Calculated properties

At the SevenNet-0 (machine-learned potential) level, Mg2CoSn (P63/mmc) (+2% uniaxial strain along [11-20]) shows a lowest optical phonon at the zone centre (negative if imaginary) of 76.90 cm⁻¹. At the DFT (LDA) level, In4GaAsBi4 (Imm2) shows a volume of 33.5 Å³ per atom. At the DFT-r2SCAN level, Ag₂IrY₃ (P3̄m1) shows a resistivity from phonons at 300 K (in the basal plane) of 19.94 μΩ cm, a resistivity from phonons at 300 K (along c) of 21.02 μΩ cm, an electron-phonon coupling constant λ of 0.383 and an electrons' mean free path at 300 K of 6.264 nm. According to DFT-PBEsol, BiAuSrBa (F4̄3m) (remark: doubtful) has a mean electronic relative permittivity of 28.05 and a long-wavelength refractive index (mean over directions) of 5.296. According to DFT-PBEsol, CaMnRhP2 (I-4m2) has a bulk modulus of 119 GPa. At the DFT-r2SCAN level, Al₄GaN₅ (Imm2) (-0.5% [100] uniaxial strain) shows a lowest optical phonon at the zone centre (negative if imaginary) of 160.8 cm⁻¹, a mean lattice thermal conductivity at 300 K of 116.7 W/(m K) and a mean lattice thermal conductivity at 300 K with a single isotope of each element of 120.8 W/(m K). At the PET-MAD-S 1.6 (machine-learned potential) level, InTa₃ (P4/mmm) ((100) in-plane biaxial strain of +1.2%) shows an energy relative to the unstrained cell of 3.021 meV/atom and a mean in-plane stress, positive in tension of 2.093 GPa. According to MS1, Ti2RuZn (P4/mmm) has an energy of formation of -0.53 eV per atom. At the DFT-r2SCAN level, La₃GeS₂ (P3̄m1) shows a volume of 27.6 Å³ per atom. At the DFT-HSE06 level, Ca₄P₂O (I4/mmm) shows a theoretical band gap of 2.07 eV. At the GAM level, Ru3NbN4 (Pm-3m) (remark: doubtful) shows a net moment of 0.31 μB per atom. At the DFT-r2SCAN level, ZnTiGa2 (P4/mmm) shows a volume of 14.8 Å³ per atom. At the CHGNet 0.3.0+D3(BJ) (machine-learned potential) level, TiLa₂MgO₆ (C2/m) (-1.2% [001] uniaxial strain) shows a volume of 12.1 Å³ per atom. When unstrained TiLa2MgO6 (P21/c) is measured, the volume is 12.10 Å³/atom (diffraction). At the MACE-MPA-0 (machine-learned potential) level, Al₄Cu₃Pt (P4/mmm) shows an elastic constant C11 of 112.2 GPa, an elastic constant C12 of 133.5 GPa, an elastic constant C13 of 118.8 GPa, an elastic constant C33 of 201.7 GPa and an elastic constant C44 of 74.56 GPa. At the DFT-HSE06 level, BiLi₂Rb₄Sb (Amm2) (+3% [001] uniaxial strain) (remark: without LO-TO splitting) shows a top optical phonon of 414 cm⁻¹. According to vdW-DF2, VW (Pm3̄m) (remark: without LO-TO splitting) has a top optical phonon of 260 cm⁻¹. At the DFT-HSE06 level, La2CdSi (Fm-3m) shows a density of states within about 0.2 eV of the Fermi level of 0.514 states/eV per atom and a mean Fermi velocity of 4.770 10⁵ m/s. According to BEEF-vdW, W₂ZrSi₂ (P4/mbm) has an energy of formation of -0.23 eV per atom. At the DFT-HSE06 level, Ge5SSeTe3 (Cm) shows a theoretical band gap of 0.83 eV. At the DFT-HSE06 level, Al₈LaZn₃ (P3m1) shows a theoretical band gap of 0.00 eV. At the r2SCAN+D3(BJ) level, BaSeSO₆ (R3) shows a lowest optical phonon at the zone centre (negative if imaginary) of 54.87 cm⁻¹. According to LDA+U, scheelite-type SrMoO4 (I41/a) has a theoretical band gap of 3.74 eV. At the CAM-B3LYP level, YNbO4 (P2/c) (at 5 GPa) shows a theoretical band gap of 8.23 eV. In experiments on YNbO4 (C2/c) at ambient pressure, the optical gap is 4.4 eV (luminescence excitation spectrum). At the HSE06+BSE level, Ba₂H₃Br (P3̄m1) (in the unit cell of Ba₂H₃I) shows a refractive index at 589 nm with excitons of 2.256.